DFT results

## Rb2CoP2O7 [Cc]
PBE+U results
atomic volume: 18.5 Å³ per atom

## rock salt scandium monoantimonide
DFT (LDA) results
atomic volume: 23.8 Å³ per atom
observed: volume = 25.05 Å³/atom (diffraction)

## MnSnO3 [R3c], at 2.5 GPa
MACE-MPA-0 (machine-learned potential) results
atomic volume: 12.2 Å³ per atom
observed: MnSnO3 (R-3) at ambient pressure: volume = 12.02 Å³/atom (diffraction)

## LiBiS3 [R-3c]
SevenNet-l3i5 (machine-learned potential) results
remark: doubtful: it relaxed to a cell whose proportions differ from the given one's by over 8%
atomic volume: 22.6 Å³ per atom

## WMoIrO9 [P4mm]
DFT-PBEsol results
atomic volume: 13.5 Å³ per atom

## Nb2TaAsO10 [Pm, monoclinic], ε_[010] = -1%, uniaxial
DFT-r2SCAN results
atomic volume: 13.2 Å³ per atom

## zinc blende gallium monophosphide
r2SCAN+D4 results
atomic volume: 20.0 Å³ per atom
observed: volume = 20.24 Å³/atom (diffraction)

## TiSi2O6 [C222, orthorhombic], under 3 GPa pressure
DFT-PBEsol results
atomic volume: 15.3 Å³ per atom

## B6N5As [R32], at 3 GPa
GFN1-xTB (tight binding) results
atomic volume: 9.0 Å³ per atom

## rock salt hafnium(III) nitride [Fm-3m, cubic], under 6 GPa pressure
DFT-PBE results
atomic volume: 11.6 Å³ per atom
observed: HfN (Fm-3m) at ambient pressure: volume = 11.53 Å³/atom (diffraction)

## W3MoSi8 [P2/m], +3% biaxial strain in the (010) plane
DFT-r2SCAN results
atomic volume: 14.1 Å³ per atom

## A15 Ta3Si [Pm-3n]
DFT-PBE results
atomic volume: 16.8 Å³ per atom

## InAlO3 [P63/mmc], +2% biaxial strain in the (10-10) plane
DFT-PBE results
atomic volume: 11.5 Å³ per atom

## Ni3CoSi4 [Pm, monoclinic]
DFT-PBE results
atomic volume: 12.1 Å³ per atom

## Al3As2Sb [C222, orthorhombic]
DFT-PBE results
atomic volume: 25.7 Å³ per atom

## Ga2YLuO6 [Imm2, orthorhombic]
DFT-PBEsol results
atomic volume: 10.9 Å³ per atom